Simulation summary

According to r²SCAN, SrB2C2 in I4/mcm has a theoretical minimum direct band gap of 0.793 eV.

At the PET-MAD-S 1.6 (machine-learned potential) level, Ga5N4P in Imm2 shows a K0 of 155 GPa.

At the r²SCAN level, silicon diselenide in Ibam (remark: without LO-TO splitting) shows a highest Γ-point phonon frequency of 491 1/cm. In experiments on SiSe2 (bulk chain structure of edge-sharing tetrahedra, Ibam), the highest zone-centre phonon is 515 cm⁻¹ (Raman).

According to GGA-PBEsol, the hafnium thallium nitride Hf2TlN in P63/mmc has a near-Fermi-level density of states (DOS, window half-width ≈ 0.2 eV) of 0.381 states/eV per atom, a modulus of rigidity (Hill average) of 84.97 GPa, a VRH Young's modulus of 215.3 GPa, a C11 of 272.1 GPa, a C12 of 81.69 GPa and a C13 of 109.7 GPa.

According to GGA-PBEsol, Na2InSbI6 in R3 (remark: doubtful) has a total (electronic + ionic) dielectric constant of 18.8.

At the BEEF-vdW level, intermetallic V4W in R-3m (at 12 GPa) shows a near-Fermi-level density of states (DOS, window half-width ≈ 0.2 eV) of 1.421 states/eV per atom.

According to HSE12s, intermetallic MgPt2Zn2Ga2 in R-3m has a theoretical VBM–CBM gap of 0.00 eV.

According to optPBE-vdW, intermetallic Mo2PtRh in I4/mmm has a near-Fermi-level density of states (DOS, window half-width ≈ 0.2 eV) of 0.786 states/eV per atom and a ⟨vF⟩ of 4.706 10⁵ m/s.

According to PBEsol+D3, InGa4N5 in I-4 (remark: doubtful: it includes the strain energy of another functional's geometry) has an E_f of -0.67 eV atom⁻¹.

According to GGA-PBEsol, ordered Sr0.25Ca0.75S in R-3m has a K0 of 59 GPa.

According to GGA-PBEsol, BaSiSe3 in C2/m (remark: doubtful) has a directional harmonic mean hole mass ⟨1/mh*⟩⁻¹ of 0.759 m_e.

According to HISS, intermetallic Sr2CuIn3 in Cm (on the lattice of Sr2AuIn3) has a near-Fermi-level density of states (DOS, window half-width ≈ 0.2 eV) of 0.400 states/eV per atom.

At the r2SCAN+rVV10+SOC level, MoV2C2 in R-3m shows an E_f of -0.37 eV atom⁻¹.

According to r2SCAN+SOC, intermetallic MnCo2Al3 in P4/mmm has a near-Fermi-level density of states (DOS, window half-width ≈ 0.2 eV) of 0.406 states/eV per atom, a maximum site-projected spin moment of 2.485 μ_B and a maximum absolute site-resolved orbital moment m_orb of 0.020 μ_B.

At the GGA-PBEsol level, HfPb2SiO8 in I-4m2 shows a C44 of -3.87 GPa.

According to GW (G₀W₀@r2SCAN), SnSiSe3 in P21/c has a theoretical VBM–CBM gap of 2.36 eV.

At the HSE level, Mn3HgSe2Te2 in P3m1 (remark: not the ground state) shows a maximum site-projected spin moment of 4.566 μ_B.

According to Stillinger-Weber (force field), HgZnSSe in R3m (-1.5% biaxial strain in the (0001) plane, other dimensions held) (remark: without LO-TO splitting) has a highest Γ-point phonon frequency of 436 1/cm.

According to r²SCAN, the nickel hafnium nitride NiHfN2 in I41/amd (remark: not the ground state; doubtful) has a wavenumber of the lowest-lying optical phonon at the Brillouin zone centre (negative if imaginary) of 123.0 1/cm.

According to EAM (force field), TiCo4Au in F-43m has a K0 of 170 GPa.

According to MACE-MPA-0 (machine-learned potential), the strontium titanium aluminum oxide Sr3TiAl2O9 in P-3m1 (+0.5% biaxial strain in the (0001) plane) has a volume of 11.7 Å³/atom.

At the GGA-PBEsol level, the francium lead fluoride FrPbF3 in R3c shows an electron effective mass m* of 0.75 m_e.

According to LDA, TeAsBr in P63mc has an electron effective mass m* of 0.21 m_e.

According to PET-OMat-S (machine-learned potential), TiRhCuGa in F-43m (-2.4% biaxial strain in the (111) plane) has an energy difference ΔE with respect to the unstrained lattice of 13.60 meV/atom and an average in-plane stress (tensile positive) of -6.497 GPa.

According to r²SCAN, intermetallic MoNi in P21/m (remark: without LO-TO splitting) has a highest Γ-point phonon frequency of 275 1/cm.

At the r²SCAN level, cadmium telluride in P42/mnm shows a theoretical VBM–CBM gap of 1.30 eV. Experimentally, CdTe (zincblende, F-43m) has a band gap of 1.4 eV.

According to r²SCAN, wurtzite indium phosphide in P63mc (+4.5% shear strain between [11-20] and [0001]) has an energy difference ΔE with respect to the unstrained lattice of 4.581 meV/atom and a shear stress τ of 1.264 GPa.

At the GGA-PBEsol level, intermetallic MoIr4Al5 in P4/mmm shows a volume of 13.6 Å³/atom.

According to optB88-vdW, In2Al3As3P2 in R3m has a directional harmonic mean hole mass ⟨1/mh*⟩⁻¹ of 0.222 m_e.

According to r2SCAN+SOC, Sn2Ge9Si in P3m1 has a volume of 24.5 Å³/atom.

At the PET-MAD-S 1.6 (machine-learned potential) level, the sodium iron sulfide NaFeS3 in R-3 (+2% biaxial strain in the (0001) plane) (remark: doubtful: it relaxed to a cell whose proportions differ from the given one's by over 8%) shows a wavenumber of the lowest-lying optical phonon at the Brillouin zone centre (negative if imaginary) of 59.36 1/cm.

According to WC, the lutetium copper silicide LuCuSi in P63mc (+3% biaxial strain in the (0001) plane) has a volume of 17.3 Å³/atom. Measurements on unstrained LuCuSi (P63/mmc) find a volume of 17.33 Å³/atom (diffraction).